First-principles data

compound, space group, case, method, remark, result, expt.
InCu2, C2/c, (010) in-plane biaxial strain of -1.2%, HSE06, -, mean atomic volume 15.1 Å3/atom, -
Rh6TaW, P-6m2, -, MACE-MPA-0 (machine-learned potential), -, "elastic stiffness constant C44 105.8 GPa; Poisson's ratio (Hill) 0.307; polycrystalline longitudinal sound velocity 5.929 km s⁻¹; speed of sound (shear waves, polycrystal) 3.127 km s⁻¹; Θ_D (elastic) 426.1 K", -
TiSn3C4, R3m, -, SCAN+rVV10, doubtful, conduction-band effective mass 0.76 m_e, -
PbCdSr2S4, P2/m, -, mBEEF, doubtful, hole effective mass (harmonic mean over directions) 0.625 m_e, -
InPdCuY, F-43m, -, r2SCAN, without LO-TO splitting, highest-frequency Γ mode without LO–TO splitting 179 1/cm, -
InScS2, R3m, (0001) in-plane biaxial strain of -3.6%, PBEsol, -, "strain energy E_s 20.86 meV atom⁻¹; average in-plane normal stress (+ tensile, − compressive) -4.512 GPa", -
BaAl2O4, I41/a, -, r2SCAN, -, lowest optical phonon frequency at Γ (imaginary shown as negative) -99.77 1/cm; mean clamped-ion dielectric constant 3.539; n_∞ (orientational average) 1.881; linear birefringence (e-ray index minus o-ray index) -0.032, BaAl2O4 (P63): refractive index = 1.683 (at 589 nm)
Ni9Mo2Ti, Fmmm, -, PBEsol, -, ΔH_f -0.24 eV atom⁻¹, -
PdCoFe2, Cmmm, -, PET-OMat-S (machine-learned potential), -, mean atomic volume 12.7 Å3/atom, -
beryllium telluride, P4_2/mnm, at 1 GPa, r2SCAN, -, mean atomic volume 23.4 Å3/atom, -
Ti3ZrSi4, Cm, -, HSE06, -, computed E_g 0.00 eV, -
In3GaTe2SeS, Cm, +2.25% shear strain between [001] and [010], HSE06+D3(BJ), without LO-TO splitting, highest-frequency Γ mode without LO–TO splitting 296 1/cm, -
Cu3Au-type MgPt3, -, -, r2SCAN, without LO-TO splitting, highest-frequency Γ mode without LO–TO splitting 273 1/cm, -
GePb5C2, P3m1, -, AM05, doubtful: it includes the strain energy of another functional's geometry, ΔH_f 0.82 eV atom⁻¹, -
Ge3Si2C, I-4m2, -, BEEF-vdW, -, N(E) within ~0.2 eV of E_F 0.037 states/eV per atom; polycrystalline shear modulus in the Voigt-Reuss-Hill approximation 64.27 GPa; VRH Young's modulus 154.4 GPa; elastic stiffness constant C11 173.0 GPa; elastic stiffness constant C12 30.88 GPa; elastic stiffness constant C13 52.01 GPa, -
Hf4SbAs3Bi4, I4mm, -, optB88-vdW, doubtful, N(E) within ~0.4 eV of E_F 0.266 states/eV per atom, -
B4N2PAs, P3m1, [11-20]–[0001] shear strain: +0.75%, MS-B86bl, -, computed E_g 0.00 eV, -
In4Ag2Ti, P4/mmm, -, r²SCAN+rVV10, -, mean atomic volume 20.8 Å3/atom, -
Ta2FeCoPt4, Cmmm, -, LDA, doubtful: it includes the strain energy of another functional's geometry, ΔH_f -0.55 eV atom⁻¹, -
1T-palladium diselenide, -, uniaxial strain ∥ [0001]: -2%, OFR2, -, mean atomic volume 19.4 Å3/atom, unstrained PdSe2 (Pbca): volume = 21.20 Å³/atom (diffraction)
C2H6Zn, P2_1/c, at 1.5 GPa, r²SCAN+D3(BJ), without LO-TO splitting, highest-frequency Γ mode without LO–TO splitting 3129 1/cm, -
SnHf3C, Pm-3m, -, PET-OMat-S (machine-learned potential), -, polycrystalline shear modulus in the Voigt-Reuss-Hill approximation 34.55 GPa; VRH Young's modulus 95.57 GPa; elastic stiffness constant C11 177.0 GPa; elastic stiffness constant C12 115.8 GPa; elastic stiffness constant C44 37.47 GPa; Poisson's ratio (Hill) 0.383, -
Ru3V3NbTa2Ti3, Cmm2, -, r2SCAN, -, mean atomic volume 15.2 Å3/atom, -
CaAg3Ga2, Cmmm, -, vdW-DF2, -, mean atomic volume 22.6 Å3/atom, -